Calculated properties

Task: estimate the r2SCAN meta-GGA result for a neutral Al vacancy in InGaAlP3 (Cc) (36-atom cell).
Answer: computed largest energy gap near the Fermi level 0.466 eV and computed highest occupied to lowest unoccupied eigenvalue gap 0.000 eV

Q: What does DFT-LDA give for minium (Pb$_{3}$O$_{4}$)?
A: The computed largest energy gap near the Fermi level is 1.146 eV and the computed highest occupied to lowest unoccupied eigenvalue gap is 1.146 eV.
In the lab, Pb3O4 (P42/mbc) shows a band gap of 2.1 eV (powder, optical).

Q: What does HISS+SOC give for a neutral vacant sulfur site (site 1 of 3) in CaBiBS$_{4}$ (P$\bar{1}$, #2) (28-atom cell)?
A: The computed largest energy gap near the Fermi level is 2.235 eV and the computed highest occupied to lowest unoccupied eigenvalue gap is 2.235 eV.

Q: What does HSE06 hybrid DFT give for In4Ga3P6As (Imm2)?
A: The computed largest energy gap near the Fermi level is 1.565 eV and the computed highest occupied to lowest unoccupied eigenvalue gap is 1.565 eV.

Q: What does HSE06 hybrid DFT give for calcium incorporated on the titanium sublattice in cubic TiS$_{2}$ (1 in 16)?
A: The computed largest energy gap near the Fermi level is 0.488 eV and the computed highest occupied to lowest unoccupied eigenvalue gap is 0.000 eV.
Experimentally, undoped TiS2 (C6 (CdI2 type), P-3m1) has an optical gap of 0.7 eV (298 K, near-stoichiometric, slightly Ti-rich).

Q: What does HISS give for Ba$_{2}$BiTaO$_{6}$ (R$\bar{3}$, #148)?
A: The computed largest energy gap near the Fermi level is 4.123 eV and the computed highest occupied to lowest unoccupied eigenvalue gap is 4.123 eV.
In experiments on Ba2BiTaO6 (R-3), the band gap is 3.2 eV (film, 40 nm, optical absorption).

Task: estimate the GAM result for bromine incorporated on the oxygen sublattice (site 1 of 3) in YCrO$_{4}$F (C2/m, #12) (1 in 16) (remark: doubtful).
Answer: computed largest energy gap near the Fermi level 1.600 eV

Task: estimate the DFT-LDA result for neutral interstitial chlorine in Sn$_{2}$F$_{3}$Cl (P2$_{1}$3, #198) (24-atom cell).
Answer: computed largest energy gap near the Fermi level 1.984 eV and computed highest occupied to lowest unoccupied eigenvalue gap 0.131 eV

Q: What does HSE06 hybrid DFT give for bismuth incorporated on the cadmium sublattice in K$_{2}$CaCdSb$_{2}$ (P$\bar{4}$m2, #115) (1 in 4)?
A: The computed largest energy gap near the Fermi level is 0.351 eV and the computed highest occupied to lowest unoccupied eigenvalue gap is 0.000 eV.

Task: estimate the HSE06 hybrid DFT result for the neutral oxygen interstitial in ordered Cd$_{0.5}$Zn$_{0.5}$S (P$\bar{4}$m2, #115) (32-atom cell).
Answer: computed largest energy gap near the Fermi level 2.377 eV and computed highest occupied to lowest unoccupied eigenvalue gap 2.377 eV

Q: What does DFT (PBEsol) give for CdZn$_{2}$SeTe$_{2}$ (Cm, #8)?
A: The computed largest energy gap near the Fermi level is 0.702 eV and the computed highest occupied to lowest unoccupied eigenvalue gap is 0.702 eV.

Task: estimate the HSE06 hybrid DFT result for S substituting for O (site 1 of 4) in MgNiP2O7 (C2) (1 in 21).
Answer: computed largest energy gap near the Fermi level 5.003 eV, computed highest occupied to lowest unoccupied eigenvalue gap 5.003 eV, net spin magnetization integrated over the cell 6 μ_B and maximum local spin moment 1.775 μ_B